DFT results

Sn2SiO6 [P6322] by r2SCAN+rVV10 -> net magnetic moment μ 0.0 μ_B/atom
PtVSbS6 [P-1] by r2SCAN+rVV10 -> cell volume per atom 20 A^3/atom
CoBi2Te5 [P1] by r2SCAN+rVV10 (remark: the magnetic order is undecided) -> net magnetic moment μ 0.0 μ_B/atom
MoVScO7 [P21/c] by r2SCAN+rVV10 -> cell volume per atom 15 A^3/atom
In7Ge3 [P2/m] by DFT (r2SCAN) -> E_form 0.0 eV per atom
Ir2Re [I41/amd], along: 0 0 1 by DFT (r2SCAN) -> ideal tensile strength in the [001] direction 35.6 GPa, elongation at peak tensile stress 32 %
NiAs-type MgTe [P63/mmc] by r2SCAN+rVV10 -> cell volume per atom 26 A^3/atom [measured: MgTe (P63mc): volume = 33.00 Å³/atom (diffraction)]
Ag5PO4 [I-42m] by r2SCAN+rVV10 -> cell volume per atom 14 A^3/atom
BiCrO3 [Pnma] by r2SCAN+U -> theoretical density 8.80 g/cc, energy above the convex hull of competing phases 19 meV atom⁻¹ [measured: BiCrO3 (perovskite, C2/c): density = 8.715 g/cm³ (from unit-cell volume)]
GaAuPd2O5 [P2/m] by DFT (r2SCAN) -> E_form -0.8 eV per atom
K3BI6 [C2/m], (11-2) surface by DFT (r2SCAN) (remark: perhaps lowered by a distortion) -> surface formation energy 0.1 J m-2
Mg2CoPd [Fm-3m], double counting: fixed, bands: pbesol, kelvin: 600 by PBEsol+DMFT at 600 K with a fixed double counting -> spectral weight on magnetic ions normalised to the total at the poorer edge of the DMFT energy gap, assigned 0 if there is no gap or a broad band sets it 0.00 %